Simulation summary

DFT-PBEsol run on hafnium cobalt nickel silicide Hf6CoNi3Si6 (Cm), (001) biaxial strain, ε = +1.5% (remark: doubtful) finished: strain energy = 6.889 meV per atom
optB88-vdW run on Ge2Sc2Te5 (Cm) finished: volume = 30.0 A^3/atom
DFT (LDA) run on CoCu (P-6m2), +1% uniaxial strain along [11-20] finished: volume = 10.7 A^3/atom
DFT-PBEsol run on Cd2CsKN4Y2 (I-42m), (001) biaxial strain, ε = -0.8% (remark: doubtful: the gap is so narrow that the bands may be inverted) finished: hole effective mass (harmonic mean over directions) = 1.577 m_0
DFT-PBEsol run on Ge5Si7 (Cm) (remark: doubtful: the gap is so narrow that the bands may be inverted) finished: hole effective mass (harmonic mean over directions) = 0.163 m_0
DFT-PBEsol run on CuAu-ordered AlGaN2 (P-4m2), sheared by +3% between the [110] and [001] axes finished: total (electronic + ionic) dielectric constant = 9.4
MACE-MPA-0 (machine-learned potential) run on SRO (SrRuO3) (C2/m) finished: ΔEf = -1.89 eV/atom
PBE+U run on Na2Tl3MnF9 (Pmc21) finished: a-axis length = 7.567 Å, cell parameter along the b axis = 11.05 Å, c-axis lattice parameter = 6.234 Å
LDA (VWN) run on AlBN2 (P-6m2) (remark: doubtful) finished: hole effective mass (harmonic mean over directions) = 1.890 m_0
DFT-PBEsol run on CaFe2HfO6 (R32), at 3 GPa finished: density of states N(E) averaged over approximately EF ± 0.2 eV = 0.511 states/eV per atom, spin polarization near the Fermi level = -58.62 %, largest single-site spin moment (m_max) = 2.447 μ_B
MACE-MPA-0 (machine-learned potential) run on Ag5Cl4Br (C2/m), -3% biaxial strain in the (001) plane finished: strain energy = 4.075 meV per atom, average in-plane normal stress (+ tensile, − compressive) = -0.971 GPa
DFT-PBEsol run on ScGa2AlO6 (R3), -1.5% biaxial strain in the (0001) plane finished: calculated lowest direct bandgap = 4.447 eV
DFT-PBE run on GaS, sheet, +2.4% biaxial strain in its plane finished: valence band maximum below the vacuum level = 6.16 eV
DFT-PBEsol run on In2GaSb3 (P3m1), +3% biaxial strain in the (10-10) plane finished: volume = 33.9 A^3/atom
DFT (LDA) run on CaHfO6PbTi (I-4) finished: volume = 12.0 A^3/atom
GW (G0W0@PBE) run on Al3GaN4 (Pm-3m), at 4 GPa finished: calculated lowest direct bandgap = 3.634 eV [measured: Al0.75Ga0.25N (alloy, wurtzite, P63mc): band gap 5.25 eV (film, 300 K, deep-UV photoluminescence)]
rSCAN run on tin lead germanide SnPb4Ge5 (I-4) finished: ΔEf = 0.21 eV/atom
non-SCC DFTB (tight binding) run on alpha-cristobalite silica, -1.5% axial strain in the [001] direction (remark: without LO-TO splitting) finished: top zone-centre optical mode = 1173 cm⁻¹ [measured: unstrained SiO2 (P41212): highest zone-centre phonon 1196 cm⁻¹ (powder, infrared spectroscopy)]
DFT (LDA) run on Mg6SSeTe4 (P3) finished: me* = 0.20 m_0
B3LYP run on O4SiSn (Cmmm), in the unit cell of TiSiO4 finished: calculated energy band gap = 5.74 eV
DFT-PBEsol run on titanium dioxide(B) (C2/m), (001) biaxial strain, ε = +0.8% finished: strain energy = 1.634 meV per atom, average in-plane normal stress (+ tensile, − compressive) = 2.853 GPa
PBE+D3(BJ) run on MoS4Se2W2 (P3m1), +1% axial strain in the [0001] direction finished: average strain perpendicular to the loading direction = -0.052 %
DFT-PBE run on magnesium cadmium cobalt oxide MgCdCo4O6 (P3m1), (0001) biaxial strain, ε = +2.25% finished: magnetization M = 1.00 μ_B/atom
PBE+U run on cesium rubidium cobalt oxide CsRb3Co2O5 (C2/c) finished: volume = 20.9 A^3/atom
r²SCAN+D3(BJ)-ATM run on tantalum niobium phosphide TaNb3P4 (C2), (001) biaxial strain, ε = +1.5% finished: volume = 16.1 A^3/atom
RPBE run on Mg7V intermetallic (Fm-3m) (remark: not the ground state) finished: density of states N(E) averaged over approximately EF ± 0.2 eV = 0.738 states/eV per atom, spin polarization near the Fermi level = 12.34 %, largest single-site spin moment (m_max) = 2.426 μ_B
WC run on zirconium titanium nitride ZrTi3N4 (C2/m), +0.75% axial strain in the [001] direction finished: volume = 10.1 A^3/atom
MACE-MPA-0 (machine-learned potential) run on GeSiO4 (C2), +0.8% biaxial strain in the (001) plane finished: volume = 16.8 A^3/atom
PET-OMat-S (machine-learned potential) run on iron nickel boride Fe3NiB4 (Pm), (010) biaxial strain, ε = +2.4% finished: strain energy = 11.03 meV per atom, average in-plane normal stress (+ tensile, − compressive) = 8.944 GPa
PET-OMat-S (machine-learned potential) run on ruthenium cobalt silicide Ru2Co3Si10 (I4/mmm) finished: frequency of the lowest Γ-point optical mode (negative values denote imaginary frequencies) = 82.85 cm⁻¹
HSE06@PBE run on digallium pentatelluride (Ga2Te5) (I4/m) finished: calculated energy band gap = 1.25 eV [measured: Ga2Te5 (I4/m): smallest direct gap 1.36 eV (film, optical absorption corrected for scattering)]
DFT-r2SCAN run on SnSi5Ge6 (Pm) finished: me* = 0.28 m_0